Computed values

- SrCaO2 (R-3m): r²SCAN formation energy per atom -3.07 eV atom⁻¹
- orthorhombic BaNiGa$_{2}$ (Cmcm): r²SCAN formation energy per atom -0.47 eV atom⁻¹
- zeta′-Au$_{5}$Sn: PBE formation energy per atom -0.04 eV atom⁻¹ [expt.: formation enthalpy = -34.8 kJ/mol (ζ′, hcp)]
- orthorhombic ThCoGe$_{2}$ (Cmcm): PBEsol formation energy per atom -0.74 eV atom⁻¹
- orthorhombic BeSi$_{2}$O$_{5}$ (Ccc2): r²SCAN formation energy per atom -2.99 eV atom⁻¹
- monoclinic CsN$_{3}$ (C2/m): r²SCAN+rVV10 formation energy per atom -0.24 eV atom⁻¹ [expt.: CsN3 (I4/mcm): formation enthalpy = -19.66 kJ/mol (298.15 K, National Bureau of Standards evaluation of thermochemical measurements)]
- tetragonal TlCo$_{2}$S$_{2}$ (I4/mmm), spin polarization neglected: r²SCAN formation energy per atom -0.28 eV atom⁻¹
- hexagonal SrSmThAl$_{6}$ (P6mm): r²SCAN formation energy per atom -0.42 eV atom⁻¹
- orthorhombic CsRbZnO$_{2}$ (Ima2): r²SCAN formation energy per atom -1.41 eV atom⁻¹
- B1 LuSe: PBE formation energy per atom -1.52 eV atom⁻¹
- orthorhombic RhGeAs (Pmn2$_{1}$): r²SCAN formation energy per atom -0.43 eV atom⁻¹
- pyrochlore Cd$_{2}$Sb$_{2}$O$_{7}$: r²SCAN+rVV10 formation energy per atom -1.61 eV atom⁻¹